DFT results

Formula; Symmetry; System; experiment; Theory; Remark; Result
ordered PbSn2S1.5Se1.5(110) slab; P2/m; slab thickness = 10.8 Å; -; PBEsol; -; ionization potential 4.64 eV
CaPd2GeSi(100) slab; I4mm; slab thickness = 8.4 Å; -; HSEsol+SOC; doubtful: it includes the strain energy of another functional's geometry; surface energy 1.24 J/m²
wurtzite GaAs; P63mc; Cu incorporated on the Ga sublattice (Cu_Ga), substitution level 1/18; undoped GaAs (F-43m): band gap = 1.42 eV (300 K, bulk); PBEsol; -; "calculated widest gap near the Fermi level 0.331 eV; calculated gap between filled and empty levels 0.000 eV"
BaY4In5(101) slab; P4/mmm; slab thickness = 11.1 Å; -; PBEsol; doubtful; density of states within about 0.2 eV of the Fermi level 0.892 states/eV per atom
BaPd2SnSb; P4/nmm; -; -; PBEsol; -; volume 23.6 Å³ per atom
Zn2GeO4; R-3; Sb incorporated on the Ge sublattice (Sb_Ge), substitution level 1/6; undoped Zn2GeO4 (R-3): band gap = 4.4 eV (powder, diffuse reflectance); r2SCAN+D3(BJ)-ATM; -; "calculated widest gap near the Fermi level 2.086 eV; calculated gap between filled and empty levels 0.000 eV"
V2CdCl6; C2/m; Nb substituting for V, 1 in 6; -; PBEsol; not the ground state; largest spin moment on one atom 3.113 μB
ZrSn3S7Se; P1; neutral vacant S site (Vac_S) (site 1 of 7), 24 atoms/cell; -; rVV10; -; "mean outward shift of the defect site's first shell of neighbours 0.072 Å; largest shift of a host atom 0.431 Å"
orthorhombic NiGe; Pnma; (001) surface, 5.7 Å film; -; r2SCAN; -; work function 4.48 eV
Cr4Ni(010) slab; Fmmm; slab thickness = 3.9 Å; -; HSE12; -; density of states within about 0.2 eV of the Fermi level 0.466 states/eV per atom
V8W; I4/mmm; Nb incorporated on the vanadium sublattice (Nb_V) (14-fold site), substitution level 1/24; -; r2SCAN; -; substitution energy 0.24 eV
YAgSSe; P21; (001) surface, 13.0 Å film; -; N12-SX; -; calculated smallest direct gap 2.502 eV
La6Ir2PtNi; R3; -; -; PBEsol; -; density of states within about 0.4 eV of the Fermi level 0.769 states/eV per atom
AuSn3Sb; P21/c; (001) surface, 17.8 Å film; -; PBEsol+D3(BJ); -; work function 4.13 eV
TaSe3; P21/m; -; -; mBEEF; doubtful: it includes the strain energy of another functional's geometry; formation energy -0.56 eV per atom
CdSnSb2; -; (110) slab, ca. 14 Å thick, outermost antimony exchanged for phosphorus; -; PBEsol; -; "mean distance to the nearest neighbour 2.704 Å; height between the outermost atoms 11.74 Å; distance from a replaced site to the nearest atom of the rest of the film 2.456 Å"
TlIO4(001) slab; I41/a; slab thickness = 12.6 Å; -; r2SCAN+SOC; -; electron affinity 5.11 eV
Ba3Hf3As5P; Cm; -; -; PBEsol; -; volume 25.2 Å³ per atom
YNi2B2C; I4/mmm; (100) surface, 7.0 Å film; -; MACE-MPA-0 (machine-learned potential); -; surface energy 1.95 J/m²
Ir16SiO31; R3; -; -; HSE06; -; density of states within about 0.4 eV of the Fermi level 0.472 states/eV per atom
In4Al2P3Sb3; R3; -; -; PET-OMAD-S (machine-learned potential); -; bulk modulus 54 GPa
Cr8Ru5; -; (10-11) slab, ca. 8 Å thick, outermost chromium exchanged for tantalum; -; PBEsol; -; calculated band gap 0.00 eV
Hf3Ti2Ge3; P63/mcm; -; -; r2SCAN; -; density of states within about 0.4 eV of the Fermi level 0.514 states/eV per atom
Y5AgZn2; Fmmm; -; -; HSE12; -; density of states within about 0.4 eV of the Fermi level 0.725 states/eV per atom
MgZn2-type UNi2; -; -; -; r2SCAN; -; "density of states within about 0.4 eV of the Fermi level 1.355 states/eV per atom; spin polarisation near the Fermi level 25.75 %; largest spin moment on one atom 1.264 μB"
Ti2Pt3S5Se5; P3m1; neutral antisite S on the Ti sublattice (S_Ti) (next to 6 S), 45 atoms/cell; -; optB88-vdW; -; density of states within about 0.4 eV of the Fermi level 0.258 states/eV per atom
Ti4VAl2C3; R3m; neutral vacant C site (Va_C) (site 2 of 3), 40-atom supercell, referenced to the pure elements; -; r2SCAN+D3(BJ)-ATM; -; formation energy 2.60 eV
Au2CuIn2Sn; P-4m2; Al incorporated on the In sublattice (Al_In) (4-fold site), substitution level 1/8; -; r2SCAN+SOC; doubtful: it includes the strain energy of another functional's geometry; substitution energy -0.27 eV
ordered In0.4Ga0.6P0.2As0.8; Cm; neutral vacant Ga site (Vac_Ga) (next to 2 As and 2 P), 30 atoms/cell; -; r2SCAN+D3(BJ)-ATM; -; "calculated widest gap near the Fermi level 0.634 eV; calculated gap between filled and empty levels 0.000 eV"
YNi2Zn4; -; (100) slab, approximately 10 Å thick, indexed in the unit cell of the ordered structure; -; r2SCAN; -; density of states within about 0.2 eV of the Fermi level 0.512 states/eV per atom
VNiGa(10-10) slab; P63/mmc; slab thickness = 10.7 Å; -; LDA; doubtful: it includes the strain energy of another functional's geometry; surface energy 2.46 J/m²
perovskite CaHfS3(100) slab; -; slab thickness = 7.0 Å; -; PBEsol; -; calculated smallest direct gap 1.877 eV